Calculated properties

| compound | symmetry | system | functional | remark | result | observed |
|---|---|---|---|---|---|---|
| Pd$_2$Nb | No. 71 | - | optB88-vdW | - | E$_f$ -0.43 eV per atom | - |
| Ti3AuN2 | P63/mmc | - | MACE-MPA-0 (machine-learned potential) | - | volume 12.3 Å^3/atom | - |
| NbW$_2$ | No. 63 | +2.4% biaxial strain in the (100) plane | hybrid DFT (HSE06) | - | theoretical energy gap 0.00 eV | - |
| ordered Pt$_5$Si$_{0.5}$Ge$_{0.5}$ | No. 2 | - | HSE12s | - | theoretical energy gap 0.00 eV | - |
| Ag$_2$BaS$_2$ | No. 139 | - | DFT (PBEsol) | - | E$_f$ -0.90 eV per atom | - |
| Ba2SrS3 | Immm | - | GLLB-SC | - | theoretical energy gap 4.62 eV | - |
| NbLaBa$_2$O$_6$ | No. 148 | -1.6% biaxial strain in the (0001) plane | DFT (PBEsol) | - | volume 15.6 Å^3/atom | unstrained NbLaBa2O6 (C2/m): volume 15.61 Å³/atom (300 K, diffraction) |
| HgAcO$_6$I | No. 149 | -1.5% biaxial strain in the (0001) plane | r²SCAN+D3(BJ) | without LO-TO splitting | highest optical phonon frequency at Γ 723 cm-1 | - |
| CuAuTiMg | No. 216 | - | DFT (PBEsol) | - | average DOS within approximately ±0.2 eV of the Fermi level 0.564 states/eV per atom; mean Fermi velocity ⟨v$_F$⟩ 3.653 10⁵ m/s; modulus of rigidity (Hill average) 47.82 GPa; polycrystalline Young's modulus (Hill) 127.1 GPa; stiffness matrix element C11 150.4 GPa; stiffness matrix element C12 109.9 GPa | - |
| NbTi$_2$C | No. 12 | - | MS-B86bl | - | average DOS within approximately ±0.2 eV of the Fermi level 0.847 states/eV per atom; mean Fermi velocity ⟨v$_F$⟩ 3.025 10⁵ m/s | - |
| ZnIn3PTe3Se | P1 | - | PET-MAD-S 1.6 (machine-learned potential) | - | volume 30.7 Å^3/atom | - |
| lead(IV) sulfide | No. 58 | - | DFT (PBEsol) | - | volume 27.3 Å^3/atom | - |
| B2NP | P-4m2 | -1% biaxial strain in the (001) plane | DFT (r2SCAN) | - | lowest zone-center optical phonon frequency (negative if imaginary) 430.1 cm-1; average κ$_L$ at 300 K 123.1 W m-1 K-1; lattice thermal conductivity perpendicular to the c axis at 300 K 124.6 W m-1 K-1; κ$_L$ along the c axis at 300 K 120.0 W m-1 K-1; direction-averaged lattice contribution to the thermal conductivity at 300 K with every element isotopically pure 131.5 W m-1 K-1 | - |
| SnCoCa | No. 129 | - | SevenNet-l3i5 (machine-learned potential) | without LO-TO splitting | highest optical phonon frequency at Γ 178 cm-1 | - |
| CsK2Br3 | Immm | at 2 GPa | DFT (PBEsol) | - | lowest zone-center optical phonon frequency (negative if imaginary) 37.35 cm-1; mean electronic dielectric constant ε$_∞$ 2.800; n$_∞$ (orientational average) 1.673 | - |
| ordered ZrPtSe$_{3.5}$Te$_{0.5}$ | No. 156 | +1% uniaxial strain along [1-100] | r²SCAN+D3(BJ) | without LO-TO splitting | highest optical phonon frequency at Γ 261 cm-1 | - |
| Ga3Al3TeSe2S3 | P31m | +2% biaxial strain in the (0001) plane | DFT (LDA) | - | volume 23.8 Å^3/atom | - |
| AlTlZnSeS$_2$Te | No. 1 | - | DFT (PBEsol) | - | polycrystalline longitudinal sound velocity 3.436 km/s; speed of sound (shear waves, polycrystal) 1.879 km/s; Debye temperature from elastic wave velocities 212.3 K | - |
| SnMg$_3$Te$_4$ | No. 121 | - | PET-OMAD-S (machine-learned potential) | without LO-TO splitting | highest optical phonon frequency at Γ 252 cm-1 | - |
| Hf$_2$TiS$_2$Se$_4$ | No. 5 | - | BEEF-vdW | - | theoretical energy gap 0.32 eV | - |
| AlTi$_4$SiN$_2$ | No. 187 | - | DFT (PBEsol) | - | lowest zone-center optical phonon frequency (negative if imaginary) 114.2 cm-1; e-ph resistivity at 300 K (I ∥ ab) 16.78 μΩ cm; c-axis electron-phonon resistivity at 300 K 46.61 μΩ cm; total EPC strength λ 0.315; electron mean free path (EMFP) at 300 K 6.673 nm | - |
| Ga$_2$FeSe$_4$ | No. 82 | - | PBEsol+DMFT | - | theoretical energy gap 0.94 eV | - |
| Ti3MoWAl | I4/mmm | - | optB86b-vdW | - | volume 15.9 Å^3/atom | - |
| BiLaNa$_2$S$_4$ | No. 10 | - | DFT (PBEsol) | doubtful | electron effective mass 0.39 m_0 | - |